DFT results

Task: estimate the LDA result for cubic iron (Fe) in Im-3m, #229 (remark: doubtful).
Answer: spin polarisation of the electronic states near the Fermi level 30.18 %

Task: estimate the PBEsol result for the (11-20) surface of NiCu in P-6m2 (4.9 Å film) (remark: doubtful).
Answer: spin polarisation of the electronic states near the Fermi level -59.67 % and maximum spin magnetic moment on a single atom 0.510 Bohr magnetons

Task: estimate the LDA result for Fe substituting for Ti in TiTaW2Mo4 in R-3m (1 in 4).
Answer: spin polarisation of the electronic states near the Fermi level 5.11 % and maximum spin magnetic moment on a single atom 1.716 Bohr magnetons

Q: What does PBEsol give for Fe substituting for Al (site 2 of 3) in GaAl6 in R-3m (1 in 24)?
A: The spin polarisation of the electronic states near the Fermi level is -7.47 %, the M_tot per cell is 1.225 Bohr magnetons and the maximum spin magnetic moment on a single atom is 1.372 Bohr magnetons.

Q: What does BLYP give for tetragonal copper chromium selenide (CuCr2Se4) in I41/amd, #141?
A: The spin polarisation of the electronic states near the Fermi level is 64.75 % and the maximum spin magnetic moment on a single atom is 2.744 Bohr magnetons.
In experiments on CuCr2Se4 (spinel, Fd-3m), the ordered moment is 2.3179 μB (for Cr, 298 K, B site).

Task: estimate the LAK result for Ti3ZrCrN5 in Cm.
Answer: spin polarisation of the electronic states near the Fermi level 4.18 % and maximum spin magnetic moment on a single atom 2.609 Bohr magnetons

Task: estimate the rVV10 result for orthorhombic WCoIr intermetallic in Imma, #74 (remark: doubtful: the result may owe much to the strain of another method's geometry).
Answer: spin polarisation of the electronic states near the Fermi level -22.71 % and maximum spin magnetic moment on a single atom 0.791 Bohr magnetons

Q: What does PBE give for a (010)-oriented surface of orthorhombic FeCo intermetallic in Cmmm, #65 (4.0 Å slab)?
A: The spin polarisation of the electronic states near the Fermi level is -66.66 % and the maximum spin magnetic moment on a single atom is 2.863 Bohr magnetons.

Q: What does PBEsol give for a slab cut parallel to the (001) plane of indium (In) (about 12 Å thick, with iron in place of the outermost indium)?
A: The spin polarisation of the electronic states near the Fermi level is -59.50 % and the maximum spin magnetic moment on a single atom is 2.301 Bohr magnetons.

Q: What does PBE give for the (010) surface of BiVN2F2 in Cmmm (7.5 Å film) (remark: doubtful)?
A: The spin polarisation of the electronic states near the Fermi level is 57.92 %.

Task: estimate the PBEsol result for the (100) orthorhombic GeO4V surface in Cmmm, #65 (12.7 Å slab) (remark: doubtful).
Answer: spin polarisation of the electronic states near the Fermi level 77.06 %

Task: estimate the PBEsol result for CePd2Ga2 in P4/nmm.
Answer: spin polarisation of the electronic states near the Fermi level 51.65 % and maximum spin magnetic moment on a single atom 0.478 Bohr magnetons

Task: estimate the PBE result for a neutral Co vacancy in CoO2Pd delafossite (28-atom simulation cell).
Answer: spin polarisation of the electronic states near the Fermi level -15.05 %, M_tot per cell 2.166 Bohr magnetons and maximum spin magnetic moment on a single atom 0.204 Bohr magnetons

Q: What does PBEsol give for a slab cut parallel to the (0001) plane of cerium(III) oxide (Ce2O3) (about 12 Å thick, with sulfur in place of the outermost oxygen)?
A: The spin polarisation of the electronic states near the Fermi level is 72.08 % and the maximum spin magnetic moment on a single atom is 0.855 Bohr magnetons.

Task: estimate the revPBE result for a slab cut parallel to the (111) plane of gold (Au) (about 9 Å thick, with iron in place of the outermost gold).
Answer: spin polarisation of the electronic states near the Fermi level -52.14 % and maximum spin magnetic moment on a single atom 3.128 Bohr magnetons

Task: estimate the PBEsol result for Cr on the Mo site in hexagonal hafnium molybdenum nitride (HfMoN2) in P-6m2, #187 (on 1 of 9 sublattice sites).
Answer: spin polarisation of the electronic states near the Fermi level 6.95 %

Task: estimate the LDA result for orthorhombic AsMn2O8P in Amm2, #38 (remark: doubtful: the average over energy may be far from the value at the Fermi level itself, and can even change the other way).
Answer: spin polarisation of the electronic states near the Fermi level 99.72 %

Q: What does PBEsol give for Al substituting for Ni in NiO in Fm-3m (25% Al) (remark: not the ground state; doubtful)?
A: The spin polarisation of the electronic states near the Fermi level is -14.51 %, the M_tot per cell is 1.747 Bohr magnetons and the maximum spin magnetic moment on a single atom is 0.489 Bohr magnetons.

Task: estimate the LDA result for a (110)-oriented surface of tetragonal Mn2NiAu intermetallic in P4/mmm, #123 (8.3 Å slab) (remark: doubtful).
Answer: spin polarisation of the electronic states near the Fermi level -43.62 %

Task: estimate the PBEsol result for K on the Sr site in tetragonal strontium hafnium ruthenium oxide (Sr2HfRuO6) in I4/m, #87 (on 1 of 6 sublattice sites).
Answer: spin polarisation of the electronic states near the Fermi level -45.91 %

Q: What does r2SCAN give for the (110) surface of CoCuAl2 in P4/mmm (10.2 Å film) (remark: doubtful)?
A: The spin polarisation of the electronic states near the Fermi level is -0.95 %.

Q: What does PBEsol give for the (100) C38-type manganese aluminum germanide surface (3.8 Å slab) (remark: doubtful)?
A: The spin polarisation of the electronic states near the Fermi level is -43.51 %.

Task: estimate the LDA result for a (11-20)-oriented surface of hexagonal NiAg intermetallic in P-6m2, #187 (5.4 Å slab).
Answer: spin polarisation of the electronic states near the Fermi level -72.95 %

Task: estimate the PBE result for ilmenite cobalt titanate.
Answer: spin polarisation of the electronic states near the Fermi level -99.41 % and maximum spin magnetic moment on a single atom 2.448 Bohr magnetons
In experiments on CoTiO3 (R-3), the ordered moment is 3.08 μB (for Co, at 1.5 K, by neutron diffraction, on a powder).